First-principles data

DFT-r2SCAN predicts that Mg3Zn3SSe5 (Cm) (+0.75% biaxial strain in the (001) plane) has a volume of 24.1 Å³ per atom.
rev-vdW-DF2 gives rhombohedral scandium orthoaluminate (#160) a volume of 10.5 Å³ per atom. Experiment gives ScAlO3 (Pnma) a volume of 9.30 Å³/atom (293 K, diffraction).
DFT-r2SCAN gives tetragonal Al<sub>2</sub>NiRh (#123) a volume of 12.5 Å³ per atom.
GFN1-xTB (tight binding) gives trigonal MoSSe<sub>3</sub>Ti (#156) (remark: doubtful: it relaxed to a cell whose proportions differ from the given one's by over 8%) a volume of 19.2 Å³ per atom.